Task: estimate the r²SCAN result for BiScAl2O6 (I-42m).
Answer: calculated bandgap 3.19 eV

Q: What does r²SCAN give for orthorhombic Na₉Sn₄ (Cmcm) (+1% biaxial strain parallel to (001))?
A: The calculated bandgap is 0.00 eV.

Task: estimate the PBEsol result for half-Heusler HfPtGe (F-43m).
Answer: calculated bandgap 1.14 eV

Q: What does GW (G₀W₀@PBE) give for orthorhombic ordered Mg₀.₇₅Zn₀.₂₅O (Cmmm) (uniaxial [010] strain of -1.6%)?
A: The calculated bandgap is 5.30 eV.

Task: estimate the GW (G₀W₀@LDA) result for trigonal ordered Ga₀.₅Al₀.₅Sb (P3m1) (under an applied pressure of 20 GPa).
Answer: calculated bandgap 0.91 eV

Task: estimate the LDA result for cubic HGaO₂ (Pa-3).
Answer: calculated bandgap 2.26 eV
Experimentally, HGaO2 (Pnma) has a band gap of 5.27 eV (film).

Task: estimate the r²SCAN result for tetragonal PTO (P4mm).
Answer: calculated bandgap 2.15 eV

Q: What does GW (G₀W₀@PBEsol) give for tetragonal ordered Hf₀.₇₅Zr₀.₂₅O₂ (P-4m2)?
A: The calculated bandgap is 6.19 eV.

Task: estimate the PBE0 result for rhombohedral PbLa₂TiO₆ (R-3).
Answer: calculated bandgap 4.01 eV

Q: What does PBE give for a free-standing 2D crystal of CoC₂N₂S₂ (+6% in-plane uniaxial strain perpendicular to the shortest lattice vector, other dimensions fixed)?
A: The calculated bandgap is 0.00 eV.

Q: What does GW (G₀W₀@PBE) give for InGaP2 (P3m1)?
A: The calculated bandgap is 1.03 eV.
In experiments on InGaP2 (alloy, F-43m), the band gap is 1.9 eV (295 K).

Q: What does optB88-vdW give for trigonal Zn₃S₂Se (P3m1) (+4.5% (0001) biaxial strain, out-of-plane dimension fixed)?
A: The calculated bandgap is 1.10 eV.

Task: estimate the PBEsol result for tetragonal VCr₂O₆ (P-42₁m).
Answer: calculated bandgap 0.00 eV

Q: What does HSE06 give for half-Heusler TaFeSb (+0.5% biaxial strain parallel to (001)) (remark: doubtful: the differences between the cells may be largely numerical noise or rounding)?
A: The calculated bandgap is 1.60 eV.
Experimentally, unstrained TaFeSb (F-43m) has a band gap of 0.53 eV (room-temperature FTIR reflectance).

Task: estimate the PBE+D2 result for monoclinic ordered Ga₀.₅Al₀.₅N (Cm) (ordered, space group Cm, 44% unlike pairs).
Answer: calculated bandgap 2.77 eV

Task: estimate the PBEsol result for tetragonal FeIr₂Ni (P4/mmm).
Answer: calculated bandgap 0.00 eV